orthorhombic ZnSb (Pbca) (+1% uniaxial strain along [100]) was studied in HSE06, where its computed smallest direct gap equals 0.951 eV.

Within PBEsol, SrFePt (Imma) is found to have a maximum distance from Sr to its first-shell neighbors of 3.418 Å.

CdHgZn₂Te₄ (I4̄) was studied in PBEsol, where its formation energy per atom equals -0.33 eV/atom.

AgPAsI (Pmm2) was studied in PBEsol, where its density of states N(E) averaged over approximately EF ± 0.2 eV equals 0.371 states/eV per atom and its mean magnitude of the group velocity on the Fermi surface equals 7.088 10⁵ m/s.

Within PBEsol, TiSi (Cmmm) (+2% uniaxial strain along [010], other dimensions held) is found to have a computed E_gap of 0.00 eV. Measurements on unstrained TiSi (Pnma) find a band gap of 0 eV (metallic, no gap).

Within LDA, MnPdOSe (Cm) is found to have a volumetric mass density of 7.778 g/cm^3, an average distance from each atom to its closest neighbor of 2.050 Å, a unit-cell parameter a of 5.182 Å, a length of lattice vector b of 3.083 Å, a lattice parameter c of 7.075 Å and a conventional-cell β of 104.4 degrees.

BaNi₂As₂ (C2/m) was studied in PBEsol, where its density of states N(E) averaged over approximately EF ± 0.2 eV equals 0.752 states/eV per atom.

Within PBE, LiNi₆Sn₄ (R3̄m) is found to have a formation energy per atom of -0.22 eV/atom.

Sr₂ZrSnO₆ (P4mm) was studied in revTPSS, where its computed smallest direct gap equals 3.242 eV.

Within PBEsol, ScInN₂ (P4/mmm) (+1% uniaxial strain along [110], other dimensions held) is found to have an electron band mass of 0.10 m_e.

Within PET-MAD-S 1.6+D3(BJ) (machine-learned potential), Hf₂ZrSe₆ (P3̄1m) (at 6 GPa) is found to have a cell volume per atom of 22.2 Å^3/atom.

SrCa₂F₆ (P3̄m1) was studied in AM05, where its computed smallest direct gap equals 7.412 eV.

Within MACE-MPA-0 (machine-learned potential), MgZnO₂ (F4̄3m) is found to have a configurational energy (P4̄m2 ordering taken as zero) of 3.267 meV atom⁻¹.

MgCd₂ZnSe₄ (Amm2) (-1.2% uniaxial strain along [100]) was studied in PBEsol, where its maximum distance from Cd to its first-shell neighbors equals 2.645 Å and its average Poisson strain equals 0.409 %.

Within HSE06@PBE, CuPt-ordered Ga2PAs (R3m) is found to have a computed E_gap of 1.46 eV. Experiment gives Ga2PAs (alloy, F-43m) a band gap of 2.0 eV (300 K).

Within PBEsol, NaCrSe₂ (R3̄m) (+1.5% uniaxial strain along [1-100]) is found to have a cell volume per atom of 20.3 Å^3/atom. In the lab, unstrained NaCrSe2 (R-3m) shows a volume of 20.50 Å³/atom (300 K, diffraction).